Within r2SCAN meta-GGA, trigonal Mg4V2O9 in P-3c1 is found to have a formation energy of -2.79 eV per atom.
Within HSE06 hybrid DFT, tetragonal ordered Hf0.25Zr0.75O2 in I-42m is found to have a formation energy of -3.57 eV per atom.
Within r2SCAN+rVV10, Sb3Te2Se2 in C2/m is found to have a formation energy of -0.13 eV per atom.
monoclinic InTaO3 in C2/m was studied in r2SCAN meta-GGA, where its formation energy equals -2.42 eV per atom.
cubic Dy4Cu3Ga in Im-3m was studied in r2SCAN meta-GGA, where its formation energy equals -0.36 eV per atom.
Within r2SCAN meta-GGA, tetragonal Ta5Mn3 in P4/mmm is found to have a formation energy of -0.09 eV per atom.
Within r2SCAN meta-GGA, orthorhombic ScB3O6 in Ibam is found to have a formation energy of -2.85 eV per atom.
triclinic Pb2Se5 in P1 was studied in r2SCAN+rVV10, where its formation energy equals -0.29 eV per atom.
Within r2SCAN meta-GGA, monoclinic La3Re2O10 in C2/m is found to have a formation energy of -2.86 eV per atom.
orthorhombic KTiTaO5 in Pnma was studied in r2SCAN meta-GGA, where its formation energy equals -3.02 eV per atom.
Co10Ge3O16 in R-3m was studied in r2SCAN+U, where its formation energy equals -1.50 eV per atom.
Within r2SCAN meta-GGA, SrV2O6 in Pnma is found to have a formation energy of -2.82 eV per atom.
monoclinic HfNb5C6 in C2/m was studied in r2SCAN meta-GGA, where its formation energy equals -0.72 eV per atom.
Within r2SCAN+U, triclinic Y16BiMo15O48 in P-1 is found to have a formation energy of -2.93 eV per atom.
monoclinic CdSb4Se7 in C2/m was studied in r2SCAN+rVV10, where its formation energy equals -0.34 eV per atom.
KRh4Ge6 in I-42m was studied in r2SCAN meta-GGA, where its formation energy equals -0.37 eV per atom.
hexagonal MoCoP2 in P63/mmc was studied in r2SCAN meta-GGA, where its formation energy equals -0.62 eV per atom.
Within r2SCAN meta-GGA, C15 ScIr2 is found to have a formation energy of -0.81 eV per atom. Measurements on ScIr2 (Fd-3m) find a formation enthalpy of -199 kJ/mol, or -0.687 eV per atom (by direct synthesis calorimetry).
Within r2SCAN+U, orthorhombic NiIrO4 in Cmmm is found to have a formation energy of -1.00 eV per atom.
Within r2SCAN+rVV10, SrMgAg2 in P63/mmc is found to have a formation energy of -0.20 eV per atom.
triclinic Ba4TiN4 in P-1 was studied in r2SCAN meta-GGA, where its formation energy equals -1.02 eV per atom.
Within r2SCAN meta-GGA, VPd5 in Cmmm is found to have a formation energy of -0.23 eV per atom.
Within r2SCAN meta-GGA, tetragonal Y2RuZn4 in P4/nmm is found to have a formation energy of -0.43 eV per atom.
tetragonal FeAlSn in I4mm was studied in r2SCAN meta-GGA, where its formation energy equals 0.17 eV per atom.
Within r2SCAN+rVV10, FeMo7S16 in P-6m2 is found to have a formation energy of -0.86 eV per atom.
Within r2SCAN meta-GGA, orthorhombic Y2SnSe in Cmcm is found to have a formation energy of -1.43 eV per atom.
monoclinic TlHg3Se2 in C2/m was studied in r2SCAN+rVV10, where its formation energy equals -0.20 eV per atom.
(C4H4N2)(C2I2) in P-1 was studied in r2SCAN+rVV10, where its formation energy equals 0.31 eV per atom.
Within r2SCAN+U, orthorhombic holmium orthochromite is found to have a formation energy of -3.27 eV per atom.
Within r2SCAN+rVV10, Na3BN2 in P21/c is found to have a formation energy of -0.67 eV per atom.
Within r2SCAN meta-GGA, Mg4NiSn in Immm is found to have a formation energy of -0.15 eV per atom.
Within HSE06 hybrid DFT, ZnCo16Ge7O32 in Cm is found to have a formation energy of -1.58 eV per atom.